DFT results

| Compound | Space group | Theory | Remark | Result | experimental value |
|---|---|---|---|---|---|
| Al₃Ti₈ | C2/m | r2SCAN | metallic, and in good metals electrons carry most of the heat | K/G 1.73; longitudinal sound velocity 6.85 km/s; transverse elastic wave velocity vt 3.91 km/s; average elastic wave velocity vm 4.35 km/s; Debye temperature 506 K; κph,min 1.2 W/m-K | - |
| Hf4MnCu | P4/mmm | r2SCAN with spin–orbit coupling | - | MAE density 6.01 MJ/m³; magnetocrystalline energy 4.3 meV per magnetic atom; magnetic anisotropy field HK 42 T; dimensionless magnetic hardness (κ) 7.67; BH_max limit 26 kJ/m³; spin magnetization μ₀M 0.36 T | - |
| Ti₂V₂Zn | I4/mmm | r2SCAN | - | ε2 at 0.5 eV excluding the intraband (Drude) term 60; ε2 at 0.75 eV excluding the intraband (Drude) term 37; ε2 at 1 eV excluding the intraband (Drude) term 33; ε2 at 1.25 eV excluding the intraband (Drude) term 31; ε2 at 1.5 eV excluding the intraband (Drude) term 26; ε2 at 2 eV excluding the intraband (Drude) term 22 | - |
| BiVO4 | Cmcm | r2SCAN | - | electron occupation of the 6s subshell per bismuth atom 1.8; barycentre of the filled part of the Bi 6s band referenced to the valence band edge Ev -8.39 eV; electron occupation of the 6p subshell per bismuth atom 1.1; barycentre of the filled part of the Bi 6p band referenced to the valence band edge Ev -4.58 eV; electron occupation of the 3d subshell per vanadium atom 3.0; barycentre of the filled part of the V 3d band referenced to the valence band edge Ev -3.88 eV | - |
| Fe₄P₁₂Pa | Im3̄ | r2SCAN | - | minimum Fe–P interatomic distance 2.22 angstrom; minimum Pa–P interatomic distance 2.96 angstrom | - |
| C₄H₈Br₄O₂Sn | Pbcn | r2SCAN+rVV10 | - | cell volume per atom 14.2 Å^3/atom | volume = 14.56 Å³/atom (298 K, diffraction) |
| HgMn(SCN)4 | I-4 | r2SCAN | - | abs(m_spin) on Mn (SOC) 3.92 Bohr magnetons | - |
| CoNbRbSe₃ | P2₁/m | r2SCAN | - | effective electron mass in the b direction 0.25 mₑ; electron effective mass me* at 3° from c 8.6 mₑ; mn* at 3° to the bc-plane normal 38 mₑ | - |
| CaIn₆Ni₄ | I4̄2m | r2SCAN | - | bare intraband plasma frequency ħω_p 2.35 eV; smallest principal Drude plasma energy ħω_p 2.23 eV; lowest plasmon frequency 11.93 eV; solar absorptivity of the opaque material 44 %; T_vis of a 10 nm film 16 %; bandwidth of hyperbolic dispersion 0.00 eV | - |
| O₆SnTeZn | P3̄1c | HSE06 | - | calculated VBM–CBM gap 2.52 eV | - |
| Ag₂BeSiTe₄ | I4̄ | r2SCAN+rVV10 | - | VB1–VB2 splitting 0.17 eV | - |
| parkerite-type Bi₂Ni₃Se₂ | - | r2SCAN | metallic, and in good metals electrons carry most of the heat | K/G 3.89; longitudinal sound velocity 3.08 km/s; transverse elastic wave velocity vt 1.35 km/s; average elastic wave velocity vm 1.52 km/s; Debye temperature 168 K; κph,min 0.44 W/m-K | - |
| Cs₃La₂PuSe₆ | C2/m | r2SCAN+rVV10 shifted to the HSE06 gap | - | calculated absorption onset relative to the band gap 0.67 eV; direct absorption onset at α = 10 μm⁻¹ 4.07 eV; α_direct at λ = 589 nm 0.00 per μm; ideal solar cell efficiency η (thickness L = 0.5 μm, direct absorption) 2.8 % | - |
| Se₈V₅ | C2/m | r2SCAN | - | V 3d partial density of states at the Fermi level per eV per V atom 0.13; Se 4p partial density of states at the Fermi level per eV per Se atom 0.017 | - |
| KMnBr5 | P-1 | r2SCAN+U+rVV10 shifted to the HSE06 gap | - | principal index of refraction at λ = 589 nm with vibration direction 16° from c 2.34; n (λ = 589 nm, E at 54° to a) 2.69; RI at 589 nm (vibration direction 26° from b) 2.90 | - |
| Hg₂Sr | Imma | r2SCAN | - | formation energy from the elements -0.56 eV per atom | - |
| K₂MgTe₄U | P2/m | r2SCAN+rVV10 | - | saturation magnetization 0.085 T; spin polarization P at the Fermi energy 100 % | - |
| AgAlCaF₆ | P3̄1c | r2SCAN | - | bulk modulus B0 51 GPa | - |
| Au₂Ba₄In | Cmmm | r2SCAN | - | Vzz at the In nucleus 8.89 ×10²¹ V/m²; EFG asymmetry parameter η at the In site 0.20; absolute value of the nuclear quadrupole coupling constant of indium 166 MHz; In NQR frequency ν_NQR (highest line) 27.6 MHz | - |
| AuCu3-type Sn₃Yb | - | r2SCAN | - | mean atoms-in-molecules (AIM) basin volume for Yb 17.2 Å^3; mean atoms-in-molecules (AIM) basin volume for Sn 28.5 Å^3 | - |
| Mg₃Sr₂Zn₆ | Cmmm | r2SCAN | - | cell volume per atom 23.6 Å^3/atom | - |
| Ag₄Mg₃Sc₂ | P3̄m1 | r2SCAN | - | ρλ figure of merit along the worst transport axis 14.5 ×10⁻¹⁶ Ω m² | - |
| Ba₂CuF₆ | Cmce | r2SCAN+U | - | Vzz at the Ba nucleus 4.62 ×10²¹ V/m²; EFG asymmetry parameter η at the Ba site 0.50; absolute value of the nuclear quadrupole coupling constant of barium 26.4 MHz; Ba NQR frequency ν_NQR (highest line) 13.7 MHz; Vzz at the Cu nucleus -20.0 ×10²¹ V/m²; EFG asymmetry parameter η at the Cu site 0.29 | - |
| La3Al2Ge2 | Immm | r2SCAN | - | bulk modulus B0 66 GPa | - |